When trigonal Ga2B2N3As [P3m1] is calculated with HSE, the calculated energy band gap is 0.00 eV.
We ran r²SCAN on tetragonal Ba2Ca4TiO8 [I4/mmm] (using the Ba2Sr4TiO8 cell parameters) and found that its calculated energy band gap is 3.05 eV.
When CdZnSSe [Pmm2] is calculated with r²SCAN, the calculated energy band gap is 1.50 eV. In the lab, Cd0.5Zn0.5S0.5Se0.5 (wurtzite, P63mc) shows a band gap of 2.43 eV (film, 300 K, optical transmission).
We ran HSE on trigonal Ta4W2Mo3 [P-3m1] and found that its calculated energy band gap is 0.00 eV.
When TiSi2-type titanium digermanide ((010) biaxial strain, ε = -0.5%) is calculated with HSE, the calculated energy band gap is 0.00 eV. Measurements on unstrained TiGe2 (Fddd) find a band gap of 0 eV (metallic, no gap).
We ran HISS on triclinic C34H54S2 [P-1] and found that its calculated energy band gap is 3.84 eV.
We ran HSE on NbNi7 [P-6m2] and found that its calculated energy band gap is 0.00 eV.
When orthorhombic barium orthogermanate (Ba2GeO4) [Ama2] is calculated with GGA-PBEsol, the calculated energy band gap is 3.60 eV.
When orthorhombic AuCuZn2 [Pmmn] is calculated with GGA-PBEsol, the calculated energy band gap is 0.00 eV.
When monoclinic CuAl2S3I [Cm] (under uniaxial strain of +3% in the [100] direction) is calculated with vdW-DF-C09, the calculated energy band gap is 1.70 eV.
We ran OFR2 on tetragonal ordered Hf0.2Zr0.8Zn [P4/mmm] (under uniaxial strain of +1.6% in the [100] direction) and found that its calculated energy band gap is 0.00 eV.
When Pd2S3 [R-3m] is calculated with HSE, the calculated energy band gap is 0.00 eV.